Crystal & Space group & Case & Method & Remark & Volume [Å³ per atom] & experiment \\
\hline
Mg2Ta2O7 & Fd-3m & - & r2SCAN & - & 12.0 & - \\
TaSi3C4 & Amm2 & - & SevenNet-0 (machine-learned potential) & - & 11.4 & - \\
Ga3Al2P4Sb & No. 160 & -2.25% (11-20) biaxial strain & r2SCAN & - & 21.2 & - \\
Pt3Ge & No. 194 & - & r2SCAN & - & 15.2 & - \\
Nb2MoWSe8 & No. 6 & - & rev-vdW-DF2 & - & 21.0 & - \\
In3AlNAs3 & P3m1 & -1.2% biaxial strain in the (0001) plane & r2SCAN & - & 23.2 & - \\
Cu2Al3 & No. 164 & +1.6% uniaxial strain parallel to [1-100] & PET-OMAD-S (machine-learned potential) & - & 14.6 & - \\
Hg3SSe2 & No. 156 & +2% uniaxial strain parallel to [0001] & r2SCAN & - & 28.7 & - \\
Ti6In2O & No. 225 & - & MS-B86bl & - & 16.2 & - \\
Cu6MgGe & No. 38 & - & PET-OMat-S (machine-learned potential) & - & 13.0 & - \\
ordered Hf0.5Ti2.5Sn2 & No. 83 & +1.5% (001) biaxial strain & MACE-MPA-0 (machine-learned potential) & - & 19.8 & - \\
C22H12N2O2S & P-1 & at 4 GPa & r2SCAN+D3(BJ) & doubtful: the cell isn't fully relaxed & 8.3 & C22H12N2O2S (P-1) at ambient pressure: volume = 10.21 Å³/atom (173 K, diffraction) \\
MnFe3PtNi & No. 25 & - & PET-OMat-S (machine-learned potential) & - & 11.7 & - \\
C2H6Mg & No. 14 & - & r2SCAN+D3(BJ)-ATM+SOC & - & 8.4 & - \\
Ti2FeN & No. 166 & - & r2SCAN+rVV10 & - & 12.0 & - \\
Al2B4As3PSb2 & No. 8 & +3% uniaxial strain parallel to [010] & PET-OMat-S (machine-learned potential) & - & 18.6 & - \\
Ti6PdSn & P-3 & - & r2SCAN+D3(BJ) & - & 16.5 & - \\
Ag2NiAu & No. 123 & at a pressure of 6 GPa & PET-OMAD-S (machine-learned potential) & - & 14.5 & - \\
PrCuO3 & No. 167 & - & SevenNet-0 (machine-learned potential) & - & 11.6 & - \\
chromium disulfide & No. 42 & - & LDA & - & 15.2 & - \\
AuCu3-type GdSn3 & - & - & PBEsol & not the ground state & 25.1 & volume = 25.46 Å³/atom (diffraction) \\
scandium monotelluride & No. 194 & +1% (0001) biaxial strain & PBEsol & - & 24.6 & unstrained ScTe (P63/mmc): volume = 24.71 Å³/atom (293 K, diffraction) \\
Hf2TiRu & No. 123 & +1.5% (001) biaxial strain & r2SCAN & - & 18.5 & - \\
NbNi5 & No. 216 & at a pressure of 1.5 GPa & PBEsol & - & 11.4 & - \\
Fr2AgF6 & No. 225 & - & PBEsol & - & 21.3 & - \\
GaAl3N2Sb2 & No. 6 & - & rev-vdW-DF2 & - & 18.5 & - \\
ordered AlSb0.5As0.5 & No. 187 & - & SevenNet-l3i5 (machine-learned potential) & - & 21.5 & - \\
CdHg2Zn2Se5 & R3m & - & PBEsol & - & 26.1 & - \\
Ta7Mo & No. 166 & - & optB88-vdW & - & 17.8 & - \\
AlLu2TaO7 & No. 63 & - & MACE-MPA-0 (machine-learned potential) & - & 12.3 & - \\
YZrSbO6 & P-31m & - & MACE-MPA-0 (machine-learned potential) & - & 14.0 & - \\
Ru5Ni2Ge4 & P3m1 & - & PET-OMat-S (machine-learned potential) & - & 14.2 & - \\